Relaxed structures from a DFT study of Ta on Bi's site in Bi2Te3 (R-3m)

They can include metastable forms and reference structures, such as a clean host or a free molecule. Learned potentials proposed many of the starting structures, and made any amorphous part.

A periodic cell (Bi19TaTe30, charge -2, net moment 2 μB), relaxed in HSE06:
50
Lattice="-10.9873 3.8061 0 -2.1975 6.3435 -10.4599 -2.1975 -8.8809 -10.4599" pbc="T T T"
Bi -13.171 0.013 -18.891
Bi -8.751 -0.021 -18.924
Te -6.599 -1.301 -17.179
Te -10.964 -1.248 -17.181
Te -13.176 2.535 -17.176
Te -8.755 -2.471 -14.241
Te -4.356 -2.49 -14.233
Te -13.135 -2.428 -14.243
Te -10.899 1.3 -14.185
Te -6.544 1.316 -14.222
Te -13.134 5.124 -14.182
Te -8.85 5.052 -14.159
Bi -10.99 -3.75 -12.51
Bi -6.583 -3.832 -12.527
Bi -13.166 0.023 -12.505
Bi -8.763 0.019 -12.542
Bi -4.373 0.014 -12.513
Bi -10.99 3.804 -12.458
Bi -13.206 7.665 -12.497
Bi -6.634 3.794 -12.426
Te -8.794 -5.08 -10.488
Te -10.978 -1.237 -10.484
Te -6.569 6.328 -10.498
Te -4.382 -4.901 -10.406
Te -6.422 -1.364 -10.372
Te -8.794 2.549 -10.42
Te -4.4 2.532 -10.448
Te -11.044 6.346 -10.403
Te -2.376 -1.301 -10.262
Ta -4.402 -2.574 -8.582
Bi -2.167 -6.342 -8.416
Bi -8.755 -2.525 -8.449
Bi -6.602 1.208 -8.368
Bi -11.035 1.29 -8.375
Bi -4.384 5.034 -8.407
Bi -8.775 5.077 -8.413
Bi -2.224 1.265 -8.319
Te -6.391 -3.758 -6.988
Te -2.463 -3.722 -6.916
Te -4.469 -0.388 -6.86
Te -8.835 -0.055 -6.682
Te -10.999 3.794 -6.662
Te -6.597 3.753 -6.678
Te -2.227 3.784 -6.648
Te -2.211 -1.195 -3.767
Te -4.403 2.533 -3.767
Te -8.765 2.595 -3.757
Bi -2.225 1.269 -2.068
Bi -6.666 1.245 -1.977
Te -10.988 3.82 -0.023

A periodic cell (Bi19TaTe30, charge +2), relaxed in DD-RSH-CAM:
50
Lattice="-10.9873 3.8061 0 -2.1975 6.3435 -10.4599 -2.1975 -8.8809 -10.4599" pbc="T T T"
Te -4.408 -2.508 -20.888
Bi -8.762 -0.086 -18.928
Bi -13.162 0 -18.857
Te -13.198 2.533 -17.182
Te -10.957 -1.261 -17.132
Te -6.605 -1.326 -17.115
Te -8.757 -2.497 -14.266
Te -4.358 -2.467 -14.301
Te -13.171 -2.489 -14.248
Te -10.952 1.281 -14.197
Te -6.571 1.319 -14.219
Te -13.169 5.12 -14.213
Te -8.791 5.102 -14.214
Bi -6.58 -3.795 -12.575
Bi -13.215 -0.005 -12.566
Bi -10.969 -3.796 -12.494
Bi -8.824 0.008 -12.531
Bi -4.409 0.033 -12.503
Bi -6.575 3.807 -12.485
Bi -10.95 3.875 -12.528
Bi -13.17 7.614 -12.49
Te -8.771 -5.067 -10.481
Te -10.989 -1.265 -10.454
Te -8.788 2.541 -10.399
Te -4.396 2.531 -10.439
Te -11.008 6.322 -10.421
Te -6.601 6.341 -10.413
Te -4.4 -4.855 -10.338
Te -6.387 -1.402 -10.327
Te -2.421 -1.346 -10.237
Ta -4.387 -2.546 -8.554
Bi -2.232 -6.415 -8.474
Bi -8.819 -2.489 -8.468
Bi -6.625 1.249 -8.405
Bi -11.002 1.314 -8.403
Bi -4.394 5.029 -8.353
Bi -2.194 1.264 -8.339
Bi -8.785 5.056 -8.348
Te -6.357 -3.694 -7.007
Te -2.475 -3.687 -6.936
Te -4.431 -0.307 -6.854
Te -8.848 -0.031 -6.675
Te -6.608 3.718 -6.633
Te -11.001 3.77 -6.606
Te -2.181 3.778 -6.628
Te -2.186 -1.225 -3.787
Te -8.773 2.57 -3.775
Te -4.381 2.557 -3.818
Bi -2.203 1.262 -2.09
Bi -6.594 1.318 -2.023

A periodic cell (Bi19TaTe30, net moment 2 μB), relaxed in DD-RSH-CAM with forces of up to 0.10 eV/Å left:
50
Lattice="-10.9873 3.8061 0 -2.1975 6.3435 -10.4599 -2.1975 -8.8809 -10.4599" pbc="T T T"
Bi -13.182 -0.001 -18.856
Bi -8.768 -0.024 -18.896
Te -13.201 2.519 -17.161
Te -10.977 -1.273 -17.141
Te -6.603 -1.303 -17.129
Te -13.178 -2.482 -14.255
Te -8.761 -2.486 -14.25
Te -4.359 -2.486 -14.286
Te -10.965 1.28 -14.175
Te -6.565 1.321 -14.238
Te -13.15 5.12 -14.203
Te -8.81 5.107 -14.201
Bi -10.986 -3.782 -12.503
Bi -6.565 -3.788 -12.54
Bi -13.198 -0.004 -12.523
Bi -8.799 0.018 -12.539
Bi -4.392 0.012 -12.507
Bi -6.611 3.807 -12.473
Bi -10.967 3.861 -12.505
Bi -13.185 7.647 -12.493
Te -2.211 -8.871 -10.459
Te -8.79 -5.066 -10.477
Te -10.982 -1.256 -10.476
Te -6.589 6.338 -10.45
Te -4.414 -4.902 -10.36
Te -6.429 -1.369 -10.361
Te -8.784 2.547 -10.426
Te -4.404 2.523 -10.445
Te -11.006 6.335 -10.435
Te -2.341 -1.327 -10.296
Ta -4.387 -2.536 -8.623
Bi -2.202 -6.339 -8.419
Bi -8.76 -2.53 -8.412
Bi -6.604 1.224 -8.38
Bi -2.227 1.233 -8.361
Bi -11.023 1.269 -8.377
Bi -4.393 5.045 -8.378
Bi -8.791 5.053 -8.379
Te -6.364 -3.728 -6.969
Te -2.448 -3.708 -6.918
Te -4.422 -0.303 -6.838
Te -8.83 -0.059 -6.645
Te -6.607 3.739 -6.647
Te -11.006 3.765 -6.632
Te -2.212 3.764 -6.646
Te -2.193 -1.218 -3.786
Te -8.766 2.579 -3.779
Te -4.378 2.566 -3.807
Bi -2.208 1.267 -2.083
Bi -6.595 1.31 -2.02

A periodic cell (Bi19TaTe30, charge -1, net moment 3 μB), relaxed in DD-RSH-CAM with forces of up to 0.11 eV/Å left:
50
Lattice="-10.9873 3.8061 0 -2.1975 6.3435 -10.4599 -2.1975 -8.8809 -10.4599" pbc="T T T"
Bi -13.185 -0.005 -18.862
Bi -8.773 -0.021 -18.88
Te -13.195 2.518 -17.158
Te -10.987 -1.282 -17.139
Te -6.599 -1.296 -17.13
Te -13.171 -2.476 -14.252
Te -8.753 -2.471 -14.251
Te -4.36 -2.487 -14.272
Te -6.559 1.328 -14.257
Te -10.963 1.276 -14.165
Te -13.148 5.122 -14.202
Te -8.823 5.088 -14.21
Bi -10.982 -3.779 -12.511
Bi -6.559 -3.792 -12.526
Bi -13.191 0.006 -12.488
Bi -8.774 0.023 -12.543
Bi -4.388 0.011 -12.51
Bi -10.972 3.836 -12.495
Bi -6.618 3.815 -12.472
Bi -13.197 7.65 -12.497
Te -8.786 -5.079 -10.482
Te -10.976 -1.253 -10.484
Te -6.591 6.327 -10.469
Te -4.414 -4.907 -10.363
Te -6.431 -1.369 -10.361
Te -4.406 2.532 -10.45
Te -8.791 2.552 -10.437
Te -11 6.351 -10.446
Te -2.347 -1.301 -10.309
Ta -4.386 -2.553 -8.574
Bi -2.189 -6.33 -8.404
Bi -8.75 -2.539 -8.411
Bi -6.599 1.222 -8.365
Bi -2.224 1.243 -8.351
Bi -11.038 1.264 -8.386
Bi -8.797 5.054 -8.391
Bi -4.391 5.05 -8.388
Te -6.375 -3.748 -6.968
Te -2.445 -3.719 -6.899
Te -4.421 -0.313 -6.866
Te -8.837 -0.061 -6.652
Te -6.606 3.744 -6.647
Te -11.017 3.761 -6.635
Te -2.22 3.773 -6.64
Te -2.199 -1.202 -3.788
Te -8.766 2.585 -3.791
Te -4.37 2.562 -3.804
Bi -2.211 1.284 -2.074
Bi -6.608 1.291 -2.031
Te -0.003 0.005 -0.014

A periodic cell (Bi19TaTe30, charge +1, net moment 1 μB), relaxed in DD-RSH-CAM with forces of up to 0.14 eV/Å left:
50
Lattice="-10.9873 3.8061 0 -2.1975 6.3435 -10.4599 -2.1975 -8.8809 -10.4599" pbc="T T T"
Bi -13.169 -0.002 -18.855
Bi -8.758 -0.045 -18.914
Te -13.207 2.519 -17.161
Te -10.96 -1.268 -17.142
Te -6.605 -1.313 -17.12
Te -13.173 -2.485 -14.252
Te -8.756 -2.491 -14.259
Te -4.362 -2.465 -14.294
Te -10.959 1.292 -14.193
Te -6.576 1.33 -14.238
Te -13.157 5.121 -14.209
Te -8.805 5.107 -14.208
Bi -6.574 -3.779 -12.568
Bi -10.977 -3.786 -12.495
Bi -13.188 -0.002 -12.55
Bi -8.811 0.025 -12.535
Bi -4.405 0.02 -12.492
Bi -6.602 3.8 -12.483
Bi -10.964 3.875 -12.518
Bi -13.176 7.623 -12.495
Te -8.783 -5.064 -10.477
Te -10.99 -1.253 -10.476
Te -2.209 -8.852 -10.436
Te -4.401 -4.872 -10.353
Te -6.426 -1.388 -10.36
Te -8.779 2.544 -10.422
Te -4.401 2.53 -10.44
Te -11.005 6.331 -10.427
Te -6.593 6.354 -10.425
Te -2.375 -1.332 -10.274
Ta -4.399 -2.544 -8.596
Bi -2.218 -6.38 -8.454
Bi -8.783 -2.524 -8.42
Bi -6.633 1.225 -8.409
Bi -2.201 1.242 -8.36
Bi -11.016 1.279 -8.381
Bi -4.393 5.038 -8.364
Bi -8.788 5.053 -8.364
Te -6.363 -3.699 -6.958
Te -2.468 -3.693 -6.935
Te -4.429 -0.304 -6.855
Te -6.611 3.717 -6.651
Te -8.843 -0.052 -6.643
Te -10.996 3.769 -6.621
Te -2.193 3.766 -6.64
Te -2.185 -1.227 -3.788
Te -8.768 2.577 -3.777
Te -4.38 2.562 -3.814
Bi -2.206 1.253 -2.092
Bi -6.591 1.319 -2.026

A periodic cell (Bi19TaTe30, charge -2), relaxed in DD-RSH-CAM:
50
Lattice="-10.9873 3.8061 0 -2.1975 6.3435 -10.4599 -2.1975 -8.8809 -10.4599" pbc="T T T"
Bi -13.163 0.019 -18.902
Bi -8.739 -0.044 -18.929
Te -10.952 -1.246 -17.174
Te -13.168 2.545 -17.181
Te -6.577 -1.298 -17.146
Te -4.34 -2.474 -14.277
Te -13.093 -2.379 -14.285
Te -8.744 -2.443 -14.302
Te -10.891 1.305 -14.208
Te -6.493 1.319 -14.24
Te -13.121 5.17 -14.227
Te -8.897 5.032 -14.13
Bi -6.562 -3.867 -12.571
Bi -8.741 -0.01 -12.582
Bi -10.972 -3.75 -12.547
Bi -4.353 0.034 -12.518
Bi -13.154 0.069 -12.518
Bi -13.194 7.669 -12.528
Bi -11.057 3.752 -12.437
Bi -6.629 3.813 -12.424
Te -8.765 -5.071 -10.499
Te -13.169 -5.042 -10.488
Te -10.953 -1.231 -10.49
Te -4.382 2.545 -10.459
Te -6.551 6.342 -10.512
Te -4.396 -4.883 -10.423
Te -6.38 -1.362 -10.374
Te -8.791 2.546 -10.406
Te -11.062 6.348 -10.402
Te -2.403 -1.305 -10.182
Ta -4.404 -2.598 -8.578
Bi -8.747 -2.521 -8.469
Bi -2.151 -6.317 -8.414
Bi -6.579 1.24 -8.388
Bi -11.006 1.302 -8.389
Bi -4.364 5.044 -8.397
Bi -8.776 5.081 -8.42
Bi -2.215 1.301 -8.281
Te -6.366 -3.763 -6.999
Te -2.494 -3.691 -6.918
Te -4.468 -0.487 -6.884
Te -8.814 -0.041 -6.692
Te -6.59 3.751 -6.666
Te -10.99 3.794 -6.635
Te -2.204 3.793 -6.615
Te -2.221 -1.15 -3.799
Te -4.381 2.523 -3.813
Te -8.755 2.598 -3.807
Bi -2.204 1.297 -2.093
Bi -6.688 1.232 -1.98

A periodic cell (Bi19TaTe30, charge -4), relaxed in DD-RSH-CAM with forces of up to 0.12 eV/Å left:
50
Lattice="-10.9873 3.8061 0 -2.1975 6.3435 -10.4599 -2.1975 -8.8809 -10.4599" pbc="T T T"
Te -15.343 1.252 -20.899
Bi -8.648 0.106 -18.932
Bi -13.166 -0.023 -18.766
Te -13.068 2.577 -17.168
Te -6.555 -1.314 -17.138
Te -10.875 -1.196 -17.109
Te -4.367 -2.541 -14.458
Te -13.119 -2.715 -14.41
Te -6.816 1.459 -14.306
Te -13.101 5.188 -14.259
Te -8.699 -2.454 -14.188
Te -10.914 1.32 -14.225
Te -8.772 5.145 -14.133
Bi -4.412 0.03 -12.791
Bi -13.165 -0.1 -12.737
Bi -10.964 -3.757 -12.484
Bi -6.5 -3.747 -12.462
Bi -8.812 0.093 -12.509
Bi -10.926 3.871 -12.464
Bi -13.197 7.631 -12.426
Bi -6.658 3.8 -12.331
Te -2.454 -1.414 -11.017
Te -8.711 -5.02 -10.482
Te -11.036 -1.203 -10.489
Te -4.38 2.463 -10.473
Te -8.844 2.582 -10.378
Te -10.981 6.346 -10.422
Te -6.533 6.351 -10.41
Te -4.226 -4.707 -10.294
Te -6.187 -1.261 -10.296
Ta -3.853 -2.223 -8.62
Bi -8.617 -2.364 -8.467
Bi -2.144 -6.395 -8.381
Bi -2.516 0.456 -8.384
Bi -11.821 1.382 -8.361
Bi -4.294 4.945 -8.343
Bi -6.661 1.256 -8.245
Bi -8.868 5.036 -8.225
Te -6.158 -3.546 -7.157
Te -2.627 -3.878 -6.669
Te -2.107 3.765 -6.654
Te -4.57 -0.394 -6.579
Te -8.804 -0.034 -6.649
Te -6.565 3.766 -6.566
Te -10.942 3.794 -6.449
Te -2.216 -1.227 -3.717
Te -8.725 2.573 -3.718
Te -4.334 2.623 -3.715
Bi -2.174 1.256 -2.093
Bi -6.612 1.283 -1.901

A periodic cell (Bi19TaTe30, charge -3, net moment 1 μB), relaxed in DD-RSH-CAM:
50
Lattice="-10.9873 3.8061 0 -2.1975 6.3435 -10.4599 -2.1975 -8.8809 -10.4599" pbc="T T T"
Te -15.348 1.269 -20.884
Bi -8.667 0.088 -18.937
Bi -13.173 -0.008 -18.75
Te -13.074 2.591 -17.161
Te -6.568 -1.308 -17.142
Te -10.89 -1.226 -17.114
Te -13.113 -2.715 -14.414
Te -4.371 -2.51 -14.45
Te -6.82 1.447 -14.319
Te -13.075 5.189 -14.259
Te -8.71 -2.462 -14.206
Te -10.91 1.343 -14.221
Te -8.759 5.14 -14.132
Bi -4.419 0.032 -12.764
Bi -13.158 -0.069 -12.737
Bi -10.965 -3.762 -12.492
Bi -6.503 -3.746 -12.471
Bi -8.817 0.088 -12.523
Bi -10.925 3.919 -12.445
Bi -13.188 7.612 -12.427
Bi -6.645 3.787 -12.34
Te -2.466 -1.412 -10.977
Te -8.71 -5.018 -10.492
Te -11.043 -1.195 -10.495
Te -4.361 2.464 -10.457
Te -8.834 2.567 -10.375
Te -10.975 6.346 -10.416
Te -6.535 6.339 -10.412
Te -4.239 -4.729 -10.297
Te -6.202 -1.273 -10.313
Ta -3.899 -2.249 -8.604
Bi -8.642 -2.375 -8.461
Bi -2.162 -6.379 -8.412
Bi -2.455 0.507 -8.335
Bi -6.662 1.236 -8.285
Bi -11.794 1.36 -8.344
Bi -8.854 5.03 -8.273
Bi -4.298 4.956 -8.331
Te -6.184 -3.558 -7.146
Te -2.603 -3.891 -6.638
Te -4.575 -0.327 -6.581
Te -8.788 -0.04 -6.646
Te -6.574 3.762 -6.576
Te -2.109 3.777 -6.635
Te -10.996 3.762 -6.458
Te -2.212 -1.242 -3.739
Te -8.72 2.562 -3.712
Te -4.321 2.613 -3.735
Bi -2.148 1.247 -2.106
Bi -6.579 1.296 -1.908

A periodic cell (Bi19TaTe30, charge -2, net moment 2 μB), relaxed in DD-RSH-CAM:
50
Lattice="-10.9873 3.8061 0 -2.1975 6.3435 -10.4599 -2.1975 -8.8809 -10.4599" pbc="T T T"
Bi -13.177 0.013 -18.879
Bi -8.755 -0.028 -18.916
Te -10.966 -1.251 -17.152
Te -6.601 -1.306 -17.147
Te -13.179 2.53 -17.149
Te -8.748 -2.463 -14.273
Te -4.355 -2.488 -14.268
Te -13.13 -2.419 -14.274
Te -6.541 1.325 -14.254
Te -10.898 1.302 -14.212
Te -13.131 5.128 -14.209
Te -8.85 5.054 -14.185
Bi -8.758 0.021 -12.552
Bi -10.985 -3.751 -12.524
Bi -6.583 -3.833 -12.539
Bi -13.164 0.03 -12.514
Bi -4.373 0.014 -12.525
Bi -10.994 3.8 -12.466
Bi -13.203 7.664 -12.509
Bi -6.632 3.795 -12.44
Te -13.186 -5.058 -10.483
Te -8.795 -5.079 -10.487
Te -10.975 -1.237 -10.485
Te -6.567 6.328 -10.497
Te -4.384 -4.902 -10.404
Te -6.421 -1.365 -10.369
Te -8.793 2.546 -10.416
Te -4.401 2.531 -10.447
Te -11.047 6.344 -10.4
Te -2.38 -1.298 -10.25
Ta -4.403 -2.579 -8.569
Bi -2.169 -6.343 -8.407
Bi -8.758 -2.525 -8.439
Bi -6.605 1.211 -8.357
Bi -11.031 1.29 -8.365
Bi -4.387 5.034 -8.394
Bi -8.777 5.076 -8.401
Bi -2.227 1.272 -8.307
Te -6.394 -3.765 -6.973
Te -2.461 -3.723 -6.895
Te -4.468 -0.393 -6.84
Te -8.838 -0.061 -6.647
Te -6.602 3.746 -6.645
Te -11.002 3.79 -6.629
Te -2.23 3.779 -6.615
Te -2.209 -1.193 -3.797
Te -4.401 2.534 -3.798
Te -8.76 2.6 -3.789
Bi -2.218 1.273 -2.079
Bi -6.663 1.246 -1.99
